Relaxed structures from a DFT study of Cu on Mo's site in MoSe2 (P63/mmc)

They can include metastable forms and reference structures, such as a clean host or a free molecule. Learned potentials proposed many of the starting structures, and made any amorphous part.

A periodic cell (CuMo37Se76, charge +1, atomic moments summing to 1.5 μB), relaxed in r2SCAN+rVV10 with forces of up to 0.13 eV/Å left:
114
Lattice="-11.5687 -8.5875 0 -13.2214 5.725 0 -6.6107 0 -13.0926" pbc="T T T"
Se -24.807 -4.781 -11.48
Se -21.477 -4.806 -11.465
Se -14.893 -4.781 -11.482
Se -18.186 -4.715 -11.466
Se -9.98 -1.959 -11.501
Se -26.466 -1.934 -11.492
Se -23.162 -1.935 -11.484
Se -19.858 -1.884 -11.496
Se -16.544 -1.881 -11.5
Se -13.254 -1.929 -11.482
Se -24.818 0.922 -11.484
Se -21.516 0.933 -11.481
Se -18.202 0.948 -11.483
Se -11.627 0.921 -11.495
Se -8.349 0.877 -11.474
Se -14.9 0.95 -11.481
Se -19.864 3.789 -11.48
Se -16.541 3.801 -11.497
Se -16.611 -7.622 -11.409
Mo -14.855 -6.685 -9.819
Cu -18.382 -6.601 -9.837
Mo -26.471 -3.832 -9.819
Mo -23.148 -3.837 -9.821
Mo -19.828 -3.756 -9.823
Mo -16.499 -3.754 -9.821
Mo -13.243 -3.839 -9.82
Mo -8.339 -1.064 -9.822
Mo -24.814 -0.982 -9.819
Mo -21.516 -0.971 -9.82
Mo -18.202 -0.954 -9.82
Mo -14.898 -0.956 -9.82
Mo -11.606 -0.978 -9.821
Mo -9.991 1.835 -9.823
Mo -23.175 1.878 -9.82
Mo -19.857 1.885 -9.82
Mo -16.552 1.902 -9.819
Mo -13.248 1.899 -9.82
Mo -18.183 4.704 -9.819
Se -16.606 -7.624 -8.225
Se -21.474 -4.807 -8.18
Se -14.894 -4.78 -8.157
Se -11.597 -4.803 -8.155
Se -18.185 -4.721 -8.184
Se -23.161 -1.936 -8.156
Se -13.254 -1.929 -8.158
Se -21.515 0.933 -8.158
Se -18.202 0.948 -8.156
Se -14.899 0.95 -8.158
Se -8.34 0.883 -8.181
Se -19.866 3.79 -8.16
Se -13.237 3.806 -8.16
Se -9.979 -1.957 -8.141
Se -26.465 -1.934 -8.146
Se -19.857 -1.887 -8.146
Se -16.545 -1.883 -8.141
Se -11.624 0.921 -8.147
Se -16.541 3.8 -8.141
Se -18.178 -6.679 -4.931
Se -14.875 -6.68 -4.934
Se -11.568 -6.679 -4.933
Se -23.133 -3.818 -4.933
Se -19.827 -3.817 -4.933
Se -16.525 -3.817 -4.931
Se -13.22 -3.818 -4.931
Se -9.913 -3.818 -4.931
Se -21.482 -0.955 -4.932
Se -18.177 -0.955 -4.93
Se -14.872 -0.955 -4.931
Se -11.567 -0.954 -4.931
Se -8.262 -0.954 -4.933
Se -4.957 -0.952 -4.935
Se -19.831 1.908 -4.932
Se -16.525 1.908 -4.932
Se -13.219 1.908 -4.932
Se -9.914 1.907 -4.934
Se -14.872 4.77 -4.933
Mo -13.221 -7.634 -3.275
Mo -21.482 -4.771 -3.274
Mo -18.177 -4.772 -3.272
Mo -14.871 -4.773 -3.272
Mo -11.567 -4.772 -3.273
Mo -8.262 -4.772 -3.272
Mo -23.136 -1.909 -3.275
Mo -19.831 -1.909 -3.272
Mo -16.525 -1.909 -3.272
Mo -13.219 -1.91 -3.272
Mo -9.914 -1.909 -3.273
Mo -6.609 -1.909 -3.274
Mo -18.177 0.954 -3.273
Mo -14.872 0.954 -3.273
Mo -11.566 0.954 -3.273
Mo -8.262 0.954 -3.273
Mo -4.957 0.954 -3.273
Mo -16.526 3.817 -3.275
Mo -13.219 3.817 -3.274
Se -14.872 -6.682 -1.613
Se -11.568 -6.68 -1.616
Se -23.135 -3.814 -1.613
Se -19.83 -3.817 -1.614
Se -16.523 -3.818 -1.613
Se -13.217 -3.818 -1.612
Se -9.915 -3.817 -1.613
Se -6.609 -3.817 -1.614
Se -21.486 -0.956 -1.613
Se -18.178 -0.955 -1.613
Se -14.872 -0.954 -1.614
Se -11.567 -0.954 -1.615
Se -8.261 -0.954 -1.615
Se -4.956 -0.955 -1.615
Se -16.524 1.908 -1.615
Se -13.219 1.909 -1.615
Se -9.914 1.909 -1.614
Se -6.609 1.908 -1.613
Se -14.872 4.771 -1.616

A periodic cell (CuMo37Se76, charge -2, atomic moments summing to 2.5 μB), relaxed in r2SCAN+rVV10 with forces of up to 0.12 eV/Å left:
114
Lattice="-11.5687 -8.5875 0 -13.2214 5.725 0 -6.6107 0 -13.0926" pbc="T T T"
Se -24.752 -4.785 -11.477
Se -21.445 -4.785 -11.487
Se -18.148 -4.615 -11.548
Se -26.403 -1.94 -11.467
Se -23.1 -1.917 -11.48
Se -13.207 -1.941 -11.474
Se -9.911 -1.941 -11.492
Se -19.81 -1.838 -11.506
Se -16.49 -1.844 -11.512
Se -24.78 0.929 -11.473
Se -11.573 0.919 -11.503
Se -8.288 0.888 -11.513
Se -21.467 0.967 -11.473
Se -18.147 0.982 -11.472
Se -14.837 0.958 -11.482
Se -19.78 3.811 -11.46
Se -16.495 3.82 -11.458
Se -14.882 -4.832 -11.435
Se -16.575 -7.608 -11.316
Cu -18.607 -6.373 -9.957
Mo -19.812 -3.721 -9.855
Mo -9.94 1.855 -9.851
Mo -14.799 -6.769 -9.766
Mo -26.39 -3.837 -9.801
Mo -23.097 -3.83 -9.829
Mo -13.205 -3.845 -9.812
Mo -16.489 -3.698 -9.837
Mo -8.252 -1.053 -9.821
Mo -24.747 -0.978 -9.812
Mo -11.554 -0.975 -9.823
Mo -21.458 -0.94 -9.822
Mo -18.146 -0.927 -9.825
Mo -14.843 -0.944 -9.821
Mo -23.138 1.895 -9.813
Mo -19.808 1.909 -9.807
Mo -16.471 1.903 -9.812
Mo -13.185 1.892 -9.821
Mo -18.138 4.702 -9.762
Se -8.183 0.937 -8.254
Se -21.42 -4.795 -8.204
Se -14.891 -4.798 -8.176
Se -11.556 -4.794 -8.151
Se -18.137 -4.732 -8.232
Se -23.09 -1.929 -8.161
Se -19.799 -1.876 -8.158
Se -13.204 -1.93 -8.163
Se -14.827 0.949 -8.154
Se -11.54 0.928 -8.157
Se -21.471 0.955 -8.155
Se -18.144 0.967 -8.157
Se -13.159 3.796 -8.157
Se -16.401 -7.709 -8.069
Se -26.359 -1.947 -8.124
Se -16.498 -1.861 -8.142
Se -9.911 -1.929 -8.148
Se -19.812 3.798 -8.134
Se -16.463 3.784 -8.13
Se -18.177 -6.678 -4.938
Se -14.874 -6.68 -4.94
Se -11.568 -6.677 -4.93
Se -23.136 -3.815 -4.932
Se -19.832 -3.816 -4.935
Se -16.528 -3.817 -4.937
Se -13.222 -3.818 -4.934
Se -9.916 -3.817 -4.932
Se -21.485 -0.955 -4.931
Se -18.181 -0.954 -4.932
Se -14.874 -0.954 -4.933
Se -11.568 -0.953 -4.935
Se -8.262 -0.951 -4.939
Se -4.958 -0.954 -4.94
Se -19.831 1.907 -4.933
Se -16.527 1.908 -4.933
Se -13.22 1.911 -4.933
Se -9.913 1.911 -4.938
Se -14.873 4.772 -4.932
Mo -13.222 -7.631 -3.272
Mo -21.485 -4.768 -3.271
Mo -18.178 -4.77 -3.275
Mo -14.874 -4.771 -3.274
Mo -11.568 -4.769 -3.27
Mo -8.263 -4.773 -3.272
Mo -23.136 -1.908 -3.269
Mo -19.833 -1.908 -3.27
Mo -16.527 -1.909 -3.274
Mo -13.221 -1.908 -3.274
Mo -9.914 -1.906 -3.275
Mo -6.61 -1.908 -3.274
Mo -18.179 0.955 -3.272
Mo -14.873 0.956 -3.273
Mo -11.566 0.956 -3.275
Mo -8.261 0.955 -3.276
Mo -4.955 0.953 -3.278
Mo -16.527 3.818 -3.274
Mo -13.218 3.819 -3.272
Se -14.875 -6.679 -1.612
Se -11.568 -6.678 -1.608
Se -23.137 -3.812 -1.605
Se -19.832 -3.817 -1.611
Se -16.526 -3.817 -1.613
Se -13.223 -3.815 -1.611
Se -9.914 -3.815 -1.611
Se -6.612 -3.817 -1.611
Se -21.487 -0.956 -1.604
Se -18.179 -0.954 -1.611
Se -14.874 -0.953 -1.614
Se -11.567 -0.952 -1.615
Se -8.261 -0.952 -1.616
Se -4.958 -0.954 -1.614
Se -16.525 1.91 -1.613
Se -13.219 1.91 -1.612
Se -9.914 1.91 -1.614
Se -6.608 1.908 -1.617
Se -14.874 4.772 -1.611

A periodic cell (CuMo37Se76, atomic moments summing to 2.3 μB), relaxed in r2SCAN+rVV10 with forces of up to 0.10 eV/Å left:
114
Lattice="-11.5687 -8.5875 0 -13.2214 5.725 0 -6.6107 0 -13.0926" pbc="T T T"
Se -16.439 -7.703 -11.469
Se -24.742 -4.782 -11.473
Se -21.451 -4.768 -11.472
Se -14.872 -4.79 -11.462
Se -18.163 -4.666 -11.475
Se -26.378 -1.931 -11.486
Se -23.103 -1.905 -11.474
Se -19.807 -1.853 -11.489
Se -16.485 -1.855 -11.495
Se -13.184 -1.916 -11.47
Se -9.887 -1.91 -11.483
Se -11.519 0.943 -11.477
Se -24.769 0.954 -11.476
Se -21.466 0.965 -11.472
Se -18.141 0.97 -11.471
Se -14.818 0.952 -11.476
Se -19.801 3.803 -11.468
Se -16.456 3.784 -11.494
Se -8.122 0.995 -11.349
Cu -17.855 -6.498 -9.864
Mo -14.796 -6.74 -9.822
Mo -26.395 -3.831 -9.814
Mo -23.102 -3.815 -9.812
Mo -13.2 -3.827 -9.817
Mo -19.848 -3.728 -9.816
Mo -16.516 -3.725 -9.826
Mo -24.755 -0.955 -9.814
Mo -11.529 -0.959 -9.809
Mo -8.247 -1.024 -9.792
Mo -21.458 -0.935 -9.813
Mo -18.141 -0.932 -9.815
Mo -14.833 -0.95 -9.813
Mo -23.126 1.911 -9.811
Mo -19.806 1.906 -9.81
Mo -16.466 1.904 -9.812
Mo -13.171 1.898 -9.811
Mo -9.916 1.922 -9.802
Mo -18.102 4.664 -9.814
Se -16.467 -7.685 -8.191
Se -14.879 -4.792 -8.182
Se -11.553 -4.773 -8.152
Se -18.17 -4.705 -8.189
Se -23.104 -1.903 -8.153
Se -13.189 -1.922 -8.155
Se -21.467 0.962 -8.151
Se -18.138 0.967 -8.154
Se -8.17 0.96 -8.214
Se -13.176 3.808 -8.152
Se -21.45 -4.76 -8.149
Se -26.386 -1.927 -8.146
Se -19.804 -1.856 -8.141
Se -16.489 -1.869 -8.139
Se -9.899 -1.924 -8.128
Se -11.528 0.942 -8.137
Se -14.821 0.95 -8.149
Se -19.789 3.796 -8.143
Se -16.456 3.788 -8.132
Se -18.176 -6.677 -4.929
Se -14.874 -6.679 -4.932
Se -11.567 -6.676 -4.93
Se -23.138 -3.814 -4.929
Se -19.83 -3.815 -4.931
Se -16.527 -3.815 -4.932
Se -13.223 -3.816 -4.931
Se -9.915 -3.814 -4.929
Se -21.485 -0.952 -4.929
Se -18.178 -0.951 -4.929
Se -14.873 -0.952 -4.93
Se -11.568 -0.952 -4.931
Se -4.956 -0.951 -4.93
Se -8.261 -0.948 -4.933
Se -19.832 1.909 -4.929
Se -16.527 1.911 -4.929
Se -13.221 1.912 -4.929
Se -9.912 1.91 -4.933
Se -14.873 4.773 -4.929
Mo -13.22 -7.63 -3.271
Mo -21.484 -4.769 -3.272
Mo -18.178 -4.769 -3.27
Mo -14.874 -4.77 -3.271
Mo -11.568 -4.768 -3.271
Mo -8.263 -4.769 -3.269
Mo -23.136 -1.906 -3.27
Mo -19.831 -1.906 -3.271
Mo -16.525 -1.907 -3.271
Mo -13.221 -1.906 -3.272
Mo -9.914 -1.905 -3.273
Mo -6.61 -1.906 -3.271
Mo -18.178 0.957 -3.27
Mo -14.873 0.956 -3.27
Mo -11.567 0.957 -3.272
Mo -8.26 0.957 -3.27
Mo -4.955 0.956 -3.269
Mo -16.525 3.82 -3.269
Mo -13.221 3.82 -3.269
Se -14.87 -6.678 -1.609
Se -11.568 -6.676 -1.611
Se -23.137 -3.815 -1.61
Se -19.832 -3.815 -1.612
Se -16.526 -3.815 -1.612
Se -13.221 -3.815 -1.612
Se -9.917 -3.813 -1.61
Se -6.612 -3.814 -1.61
Se -21.484 -0.953 -1.608
Se -18.178 -0.952 -1.612
Se -14.874 -0.952 -1.612
Se -11.567 -0.951 -1.614
Se -8.262 -0.951 -1.613
Se -4.958 -0.952 -1.61
Se -16.526 1.911 -1.61
Se -13.22 1.91 -1.611
Se -9.915 1.911 -1.613
Se -6.608 1.911 -1.61
Se -14.873 4.778 -1.608

A periodic cell (CuMo37Se76, atomic moments summing to 2.4 μB), relaxed in r2SCAN+rVV10:
114
Lattice="-11.5687 -8.5875 0 -13.2214 5.725 0 -6.6107 0 -13.0926" pbc="T T T"
Se -24.791 -4.779 -11.48
Se -21.492 -4.774 -11.474
Se -14.899 -4.784 -11.467
Se -26.422 -1.93 -11.495
Se -23.141 -1.906 -11.482
Se -19.844 -1.87 -11.499
Se -16.543 -1.879 -11.499
Se -13.246 -1.918 -11.479
Se -9.959 -1.924 -11.497
Se -24.81 0.947 -11.481
Se -11.61 0.934 -11.499
Se -21.503 0.965 -11.482
Se -18.195 0.967 -11.478
Se -14.887 0.952 -11.482
Se -19.845 3.831 -11.469
Se -16.51 3.799 -11.496
Se -16.498 -7.659 -11.445
Se -18.197 -4.75 -11.432
Se -8.295 0.949 -11.427
Cu -18.132 -6.717 -9.809
Mo -14.807 -6.707 -9.817
Mo -26.441 -3.83 -9.819
Mo -23.146 -3.815 -9.821
Mo -13.238 -3.825 -9.819
Mo -19.879 -3.735 -9.821
Mo -16.522 -3.743 -9.82
Mo -24.793 -0.962 -9.82
Mo -14.894 -0.951 -9.819
Mo -11.595 -0.962 -9.819
Mo -8.334 -1.01 -9.818
Mo -21.496 -0.941 -9.821
Mo -18.192 -0.943 -9.82
Mo -23.164 1.904 -9.82
Mo -19.851 1.914 -9.82
Mo -16.531 1.906 -9.819
Mo -13.237 1.899 -9.82
Mo -10.014 1.897 -9.82
Mo -18.136 4.71 -9.816
Se -16.483 -7.668 -8.177
Se -21.491 -4.773 -8.167
Se -18.2 -4.76 -8.215
Se -14.899 -4.782 -8.17
Se -11.587 -4.779 -8.159
Se -23.14 -1.906 -8.16
Se -13.246 -1.918 -8.16
Se -8.299 0.944 -8.203
Se -21.503 0.963 -8.159
Se -18.196 0.967 -8.161
Se -14.886 0.951 -8.157
Se -19.846 3.828 -8.167
Se -13.221 3.81 -8.159
Se -26.418 -1.931 -8.143
Se -19.845 -1.871 -8.142
Se -16.544 -1.879 -8.14
Se -9.96 -1.925 -8.142
Se -11.61 0.934 -8.14
Se -16.507 3.796 -8.141
Se -18.18 -6.676 -4.936
Se -14.875 -6.676 -4.935
Se -11.57 -6.675 -4.933
Se -23.139 -3.812 -4.933
Se -19.832 -3.814 -4.937
Se -16.529 -3.814 -4.936
Se -13.223 -3.814 -4.933
Se -9.918 -3.813 -4.932
Se -18.181 -0.95 -4.934
Se -14.875 -0.951 -4.933
Se -11.571 -0.951 -4.933
Se -4.959 -0.95 -4.935
Se -21.487 -0.95 -4.933
Se -8.266 -0.949 -4.937
Se -19.835 1.913 -4.934
Se -16.528 1.912 -4.933
Se -13.224 1.914 -4.932
Se -9.917 1.912 -4.936
Se -14.875 4.775 -4.932
Mo -13.222 -7.629 -3.273
Mo -21.486 -4.766 -3.276
Mo -18.18 -4.768 -3.276
Mo -14.875 -4.767 -3.274
Mo -11.57 -4.767 -3.273
Mo -8.265 -4.767 -3.274
Mo -23.138 -1.904 -3.274
Mo -19.833 -1.904 -3.276
Mo -16.528 -1.905 -3.275
Mo -13.223 -1.905 -3.273
Mo -9.917 -1.904 -3.274
Mo -6.612 -1.904 -3.276
Mo -18.181 0.959 -3.275
Mo -14.875 0.958 -3.274
Mo -11.57 0.959 -3.275
Mo -8.264 0.958 -3.277
Mo -4.958 0.958 -3.275
Mo -16.528 3.821 -3.274
Mo -13.222 3.822 -3.273
Se -14.875 -6.676 -1.614
Se -11.57 -6.676 -1.613
Se -23.138 -3.812 -1.613
Se -19.833 -3.813 -1.618
Se -16.528 -3.814 -1.616
Se -13.222 -3.814 -1.612
Se -9.918 -3.813 -1.613
Se -6.613 -3.812 -1.615
Se -21.486 -0.951 -1.613
Se -18.181 -0.951 -1.616
Se -14.877 -0.951 -1.615
Se -4.961 -0.95 -1.616
Se -11.57 -0.949 -1.616
Se -8.264 -0.95 -1.617
Se -16.529 1.912 -1.615
Se -13.223 1.913 -1.614
Se -9.917 1.913 -1.617
Se -6.612 1.912 -1.617
Se -14.876 4.777 -1.612

A periodic cell (CuMo17Se36, atomic moments summing to 2.3 μB), relaxed in r2SCAN+rVV10 with forces of up to 0.28 eV/Å left:
54
Lattice="9.916 0 0 4.958 8.5875 0 0 0 13.0926" pbc="T T T"
Se 8.278 6.644 1.549
Se 4.962 0.885 1.57
Se 8.314 0.91 1.626
Se 3.246 3.721 1.636
Se 6.59 3.767 1.582
Se 9.869 3.816 1.623
Se 4.968 6.588 1.585
Se 11.559 6.63 1.563
Se 1.637 0.849 1.678
Mo 6.576 1.875 3.227
Mo 8.191 4.799 3.247
Mo 13.233 7.513 3.22
Mo 3.349 1.774 3.278
Mo 4.938 4.694 3.253
Mo 11.526 4.789 3.271
Mo 6.646 7.454 3.271
Mo 9.933 7.583 3.255
Cu 10.322 2.083 3.386
Se 8.435 0.984 4.733
Se 5.019 0.886 4.934
Se 3.265 3.736 4.901
Se 6.602 3.752 4.903
Se 9.884 3.868 4.921
Se 4.944 6.596 4.912
Se 11.594 6.677 4.933
Se 1.753 0.782 4.962
Se 8.298 6.623 4.967
Se 3.302 1.905 8.152
Se 6.608 1.906 8.153
Se 9.911 1.906 8.15
Se 4.95 4.766 8.156
Se 8.255 4.767 8.157
Se 11.563 4.77 8.152
Se 6.603 7.627 8.158
Se 9.912 7.633 8.158
Se 13.218 7.635 8.152
Mo 1.651 0.955 9.809
Mo 4.958 0.958 9.812
Mo 8.264 0.957 9.812
Mo 3.3 3.815 9.811
Mo 6.607 3.815 9.814
Mo 9.914 3.817 9.81
Mo 4.953 6.679 9.814
Mo 8.261 6.68 9.814
Mo 11.57 6.681 9.812
Se 3.298 1.904 11.471
Se 6.609 1.904 11.472
Se 9.913 1.906 11.468
Se 4.947 4.764 11.469
Se 8.257 4.766 11.468
Se 11.562 4.767 11.469
Se 6.603 7.633 11.47
Se 9.914 7.632 11.467
Se 13.216 7.635 11.473

A periodic cell (CuMo37Se76, atomic moments summing to 2.5 μB), relaxed in r2SCAN+rVV10 with forces of up to 0.10 eV/Å left:
114
Lattice="-11.5687 -8.5875 0 -13.2214 5.725 0 -6.6107 0 -13.0926" pbc="T T T"
Se -8.388 0.824 -11.631
Se -24.774 -4.831 -11.491
Se -21.465 -4.808 -11.511
Se -26.424 -1.976 -11.478
Se -23.127 -1.955 -11.493
Se -16.521 -1.95 -11.48
Se -13.229 -1.989 -11.489
Se -9.942 -1.996 -11.524
Se -19.82 -1.919 -11.503
Se -24.804 0.892 -11.487
Se -21.485 0.911 -11.499
Se -18.165 0.908 -11.487
Se -14.863 0.889 -11.489
Se -11.608 0.88 -11.524
Se -16.484 3.742 -11.495
Se -19.803 3.764 -11.506
Se -16.538 -7.706 -11.394
Se -14.906 -4.85 -11.434
Se -18.194 -4.826 -11.404
Mo -8.283 -1.034 -9.908
Mo -9.941 1.842 -9.915
Mo -14.818 -6.788 -9.781
Mo -26.416 -3.885 -9.818
Mo -23.121 -3.871 -9.84
Mo -13.222 -3.882 -9.811
Mo -19.857 -3.781 -9.817
Mo -16.541 -3.803 -9.784
Mo -24.774 -1.01 -9.823
Mo -21.479 -0.987 -9.833
Mo -18.171 -0.99 -9.82
Mo -14.859 -1.01 -9.821
Mo -11.568 -1.018 -9.848
Mo -23.145 1.848 -9.834
Mo -16.502 1.844 -9.823
Mo -13.214 1.846 -9.831
Mo -19.829 1.859 -9.838
Mo -18.115 4.642 -9.809
Cu -17.783 -6.51 -9.636
Se -8.138 0.964 -8.34
Se -21.468 -4.856 -8.204
Se -11.559 -4.826 -8.16
Se -23.114 -1.966 -8.172
Se -13.203 -1.965 -8.165
Se -9.898 -1.946 -8.194
Se -21.484 0.917 -8.173
Se -18.176 0.92 -8.166
Se -14.848 0.894 -8.161
Se -11.532 0.894 -8.196
Se -19.848 3.781 -8.198
Se -13.187 3.751 -8.168
Se -16.401 -7.769 -8.094
Se -14.875 -4.831 -8.148
Se -18.187 -4.691 -8.106
Se -26.375 -1.988 -8.14
Se -19.839 -1.903 -8.145
Se -16.509 -1.907 -8.139
Se -16.475 3.723 -8.138
Se -18.176 -6.677 -4.937
Se -14.869 -6.677 -4.935
Se -11.567 -6.677 -4.933
Se -23.133 -3.813 -4.935
Se -19.831 -3.813 -4.934
Se -16.524 -3.812 -4.935
Se -13.218 -3.814 -4.934
Se -9.913 -3.813 -4.934
Se -14.871 -0.952 -4.934
Se -11.565 -0.951 -4.936
Se -4.957 -0.954 -4.933
Se -21.483 -0.95 -4.932
Se -18.178 -0.95 -4.932
Se -8.261 -0.948 -4.938
Se -19.832 1.912 -4.933
Se -16.526 1.91 -4.934
Se -13.218 1.911 -4.937
Se -9.91 1.911 -4.937
Se -14.872 4.774 -4.934
Mo -13.219 -7.631 -3.272
Mo -21.483 -4.768 -3.275
Mo -18.176 -4.768 -3.277
Mo -14.87 -4.767 -3.277
Mo -11.565 -4.768 -3.275
Mo -8.262 -4.768 -3.273
Mo -23.134 -1.905 -3.275
Mo -19.831 -1.904 -3.274
Mo -16.524 -1.905 -3.275
Mo -13.217 -1.905 -3.276
Mo -9.912 -1.904 -3.276
Mo -6.61 -1.905 -3.275
Mo -18.178 0.958 -3.274
Mo -14.871 0.957 -3.277
Mo -11.564 0.958 -3.278
Mo -8.26 0.958 -3.276
Mo -4.954 0.958 -3.277
Mo -16.523 3.819 -3.275
Mo -13.217 3.82 -3.278
Se -14.872 -6.675 -1.615
Se -11.566 -6.676 -1.615
Se -23.135 -3.812 -1.614
Se -19.83 -3.813 -1.617
Se -16.524 -3.814 -1.618
Se -13.217 -3.814 -1.615
Se -9.916 -3.813 -1.614
Se -6.611 -3.814 -1.615
Se -21.484 -0.952 -1.612
Se -18.177 -0.951 -1.615
Se -14.871 -0.951 -1.617
Se -11.565 -0.95 -1.618
Se -8.261 -0.95 -1.616
Se -4.955 -0.951 -1.617
Se -16.523 1.91 -1.617
Se -13.218 1.912 -1.619
Se -9.913 1.912 -1.617
Se -6.607 1.912 -1.618
Se -14.869 4.771 -1.615

A periodic cell (CuMo17Se36, charge +1, net moment 2 μB), relaxed in HSE06 with forces of up to 0.11 eV/Å left:
54
Lattice="9.916 0 0 4.958 8.5875 0 0 0 13.0926" pbc="T T T"
Se 1.787 0.841 1.555
Se 4.969 0.924 1.573
Se 8.18 0.919 1.592
Se 8.334 6.618 1.597
Se 11.518 6.633 1.614
Se 4.956 6.678 1.61
Se 3.265 3.835 1.659
Se 6.626 3.852 1.66
Se 9.893 3.714 1.81
Cu 9.945 1.437 3.058
Mo 3.372 1.899 3.24
Mo 6.698 7.577 3.209
Mo 13.155 7.599 3.232
Mo 6.532 1.927 3.253
Mo 4.943 4.785 3.271
Mo 11.554 4.824 3.341
Mo 9.919 7.634 3.278
Mo 8.233 4.842 3.356
Se 1.623 0.976 4.77
Se 8.342 1.04 4.758
Se 4.958 0.943 4.934
Se 3.298 3.809 4.915
Se 6.586 3.827 4.932
Se 4.964 6.726 4.862
Se 9.87 4.007 5.041
Se 11.57 6.739 4.952
Se 8.261 6.755 4.963
Se 3.303 1.915 8.169
Se 6.613 1.914 8.169
Se 9.916 1.915 8.171
Se 4.957 4.782 8.168
Se 8.261 4.779 8.167
Se 11.568 4.778 8.165
Se 6.609 7.644 8.17
Se 9.917 7.642 8.169
Se 13.223 7.645 8.168
Mo 1.656 0.967 9.807
Mo 4.963 0.967 9.803
Mo 8.27 0.967 9.806
Mo 3.309 3.83 9.801
Mo 6.615 3.83 9.802
Mo 9.92 3.83 9.8
Mo 4.962 6.693 9.804
Mo 8.268 6.69 9.802
Mo 11.574 6.69 9.801
Se 3.307 1.919 11.437
Se 6.61 1.918 11.438
Se 9.916 1.92 11.44
Se 4.956 4.779 11.437
Se 8.264 4.777 11.437
Se 11.567 4.778 11.437
Se 6.612 7.638 11.438
Se 9.917 7.639 11.435
Se 13.219 7.64 11.439

A periodic cell (CuMo17Se36, net moment 3 μB), relaxed in HSE06 with forces of up to 0.16 eV/Å left:
54
Lattice="9.916 0 0 4.958 8.5875 0 0 0 13.0926" pbc="T T T"
Se 1.78 0.865 1.557
Se 4.977 0.926 1.579
Se 8.196 0.915 1.606
Se 11.52 6.641 1.629
Se 4.959 6.651 1.622
Se 8.313 6.651 1.618
Se 3.254 3.828 1.683
Se 6.643 3.839 1.685
Se 9.89 3.754 1.807
Cu 9.923 1.449 3.074
Mo 6.667 7.577 3.237
Mo 13.177 7.591 3.232
Mo 3.379 1.876 3.251
Mo 6.533 1.899 3.274
Mo 4.946 4.765 3.285
Mo 9.917 7.649 3.287
Mo 11.545 4.838 3.36
Mo 8.262 4.857 3.353
Se 1.594 0.985 4.766
Se 8.325 1.034 4.789
Se 3.29 3.801 4.921
Se 6.61 3.819 4.927
Se 4.955 6.699 4.878
Se 4.954 0.94 4.957
Se 8.259 6.759 4.963
Se 11.582 6.762 4.955
Se 9.895 4.019 5.058
Se 3.303 1.916 8.187
Se 6.613 1.916 8.186
Se 9.917 1.918 8.187
Se 4.957 4.781 8.185
Se 8.261 4.781 8.184
Se 11.569 4.78 8.182
Se 6.608 7.644 8.187
Se 9.916 7.642 8.187
Se 13.224 7.644 8.187
Mo 1.656 0.968 9.825
Mo 4.963 0.967 9.821
Mo 8.27 0.968 9.824
Mo 3.309 3.83 9.82
Mo 6.615 3.83 9.821
Mo 9.92 3.832 9.819
Mo 4.962 6.692 9.823
Mo 8.267 6.69 9.821
Mo 11.574 6.69 9.82
Se 3.307 1.919 11.457
Se 6.611 1.918 11.457
Se 9.917 1.921 11.459
Se 4.957 4.778 11.458
Se 8.265 4.778 11.458
Se 11.567 4.778 11.457
Se 6.612 7.639 11.457
Se 9.917 7.64 11.455
Se 13.22 7.641 11.459

A periodic cell (CuMo17Se36, charge -1, net moment 2 μB), relaxed in HSE06:
54
Lattice="9.916 0 0 4.958 8.5875 0 0 0 13.0926" pbc="T T T"
Se 1.763 0.89 1.63
Se 5.007 0.926 1.555
Se 6.594 3.847 1.647
Se 4.954 6.685 1.648
Se 8.304 6.677 1.597
Se 11.547 6.697 1.605
Se 8.275 1.005 1.692
Se 3.237 3.81 1.676
Se 9.87 3.857 1.682
Cu 9.98 1.411 3.224
Mo 3.43 1.84 3.259
Mo 6.521 1.942 3.277
Mo 4.931 4.774 3.274
Mo 8.204 4.841 3.287
Mo 11.503 4.863 3.29
Mo 6.705 7.559 3.263
Mo 9.928 7.649 3.273
Mo 13.168 7.607 3.261
Se 1.71 0.92 4.849
Se 8.299 1.039 4.814
Se 3.244 3.8 4.872
Se 6.585 3.848 4.915
Se 9.879 3.915 4.939
Se 4.952 6.696 4.883
Se 11.561 6.724 4.944
Se 4.981 0.926 4.982
Se 8.294 6.697 4.952
Se 3.304 1.918 8.18
Se 6.612 1.919 8.18
Se 9.917 1.921 8.178
Se 4.954 4.782 8.178
Se 8.263 4.78 8.176
Se 11.566 4.78 8.174
Se 6.608 7.642 8.18
Se 9.917 7.643 8.182
Se 13.222 7.645 8.178
Mo 1.655 0.967 9.816
Mo 4.962 0.968 9.817
Mo 8.27 0.969 9.816
Mo 3.305 3.83 9.816
Mo 6.613 3.833 9.815
Mo 9.918 3.832 9.816
Mo 4.959 6.692 9.816
Mo 8.265 6.689 9.815
Mo 11.573 6.69 9.816
Se 9.917 7.64 11.45
Se 3.304 1.918 11.453
Se 6.613 1.92 11.451
Se 9.917 1.92 11.454
Se 4.954 4.78 11.454
Se 8.263 4.779 11.455
Se 11.565 4.779 11.456
Se 6.61 7.641 11.452
Se 13.221 7.644 11.453
